Simulation summary

crystal & symmetry & case & method & calculated E$_{g}$ [eV] & experiment \\
\hline
CdCl2-type cobalt dichloride & R$\bar{3}$m & - & HSE03 & 3.88 & optical gap 3.35 eV (single crystal, charge-transfer absorption edge) \\
alpha-tin(II) oxide & - & atomically thin sheet, 2 layers thick & LDA & 1.02 & SnO (P4/nmm): optical gap 4.2 eV (nanostructure, 1 layer, electron energy-loss onset) \\
Ga$_{2}$TeSe & P3m1 & - & PBE+D3 & 0.39 & GaTe0.5Se0.5 (alloy, monoclinic, C2/m): band gap 1.8 eV (nanostructure, photoluminescence) \\
SnPb$_{2}$SiCGe$_{3}$(010) slab & Amm2 & film thickness 8.3 Å & GGA-PBEsol & 0.00 & - \\